* Fe7Ge3S13 (Cc): HSE06 computed band gap Eg 2.2 eV
* monoclinic Bi2O10Se3 (C2/c, no. 15): HSE06 computed band gap Eg 5.1 eV
* PbAs2Te4 (C2/m): HSE06 computed band gap Eg 1.0 eV
* orthorhombic Br2InRb (Pnma, no. 62): r2SCAN+rVV10 computed band gap Eg 1.0 eV
* cubic La2O7Pt2 (Fd-3m, no. 227): r2SCAN computed band gap Eg 1.2 eV
* tetragonal CuH4Li2Na (I-42m, no. 121): HSE06 computed band gap Eg 3.2 eV
* tetragonal MnO8Tb2V (I-4m2, no. 119): HSE06 (remark: 4f levels left out) computed band gap Eg 3.2 eV
* tetragonal Ba2CuNSe (P4/mmm, no. 123): HSE06 computed band gap Eg 0.5 eV
* hexagonal Bi2Ge2Te5 (P-3m1): HSE06 (remark: without spin-orbit coupling) computed band gap Eg 0.9 eV
* trigonal C3Ca2MgO9 (P31c, no. 159): DD-r2SCANH computed band gap Eg 9.2 eV
* trigonal Ge3O25P6Si2 (P-31c, no. 163): HSE06 computed band gap Eg 6.6 eV
* tetragonal GeHgTe4Zn (I-4, no. 82): HSE06 computed band gap Eg 1.4 eV
* tetragonal B2BaIr2 (I4/mmm, no. 139): HSE06 computed band gap Eg 0.0 eV
* orthorhombic Nb3Si8Tc (C222, no. 21): r2SCAN computed band gap Eg 0.0 eV
* rhombohedral O6TaV3 (R3, no. 146): r2SCAN+U+rVV10 computed band gap Eg 0.6 eV
* trigonal Cd2Li4P2Se (P-3m1, no. 164): r2SCAN+D4 computed band gap Eg 1.7 eV
* α-F3Ga: r2SCAN computed band gap Eg 6.2 eV [measured: band gap 9.8 eV]
* tetragonal GaGe2P (I-42d, no. 122): G0W0 with spin-orbit coupling computed band gap Eg 1.0 eV
* tetragonal Al2BeSe4 (I-42m, no. 121): DD-r2SCANH with spin-orbit coupling computed band gap Eg 3.8 eV
* trigonal Ba3Ge4In2 (P31m, no. 157): r2SCAN computed band gap Eg 0.0 eV
* CaGdTiTaO7 (Imma): HSE06 computed band gap Eg 4.6 eV
* orthorhombic AsGe5HgSbSi2 (Imm2, no. 44): r2SCANh computed band gap Eg 0.0 eV
* monoclinic LiO2Sb (P21/c, no. 14): HSE06 computed band gap Eg 4.2 eV
* cubic Ba3Bi4O12 (Im-3m, no. 229): PBEsol computed band gap Eg 0.0 eV
* trigonal CrNbO6V (P312, no. 149): r2SCANh computed band gap Eg 1.9 eV
* triclinic GeNO3P (P1, no. 1): G0W0 with spin-orbit coupling computed band gap Eg 7.0 eV
* MgBe2O3 (Imm2): r2SCAN computed band gap Eg 5.8 eV
* rhombohedral CuLiPbRh2SnZr2 (R3m, no. 160): r2SCAN+rVV10 computed band gap Eg 0.4 eV
* tetragonal Ga2Nb3 (P4/mbm, no. 127): r2SCAN+rVV10 computed band gap Eg 0.0 eV
* monoclinic S3Ti (P21/m, no. 11): HSE06 computed band gap Eg 1.1 eV [measured: band gap 0.9 eV (77 K, photocurrent spectroscopy)]
* monoclinic Mg8Mn2Ni3O13 (Cm, no. 8): r2SCAN+U computed band gap Eg 2.8 eV
* chalcopyrite AlCuSe2: HSE06 computed band gap Eg 2.3 eV [measured: band gap 2.65 eV]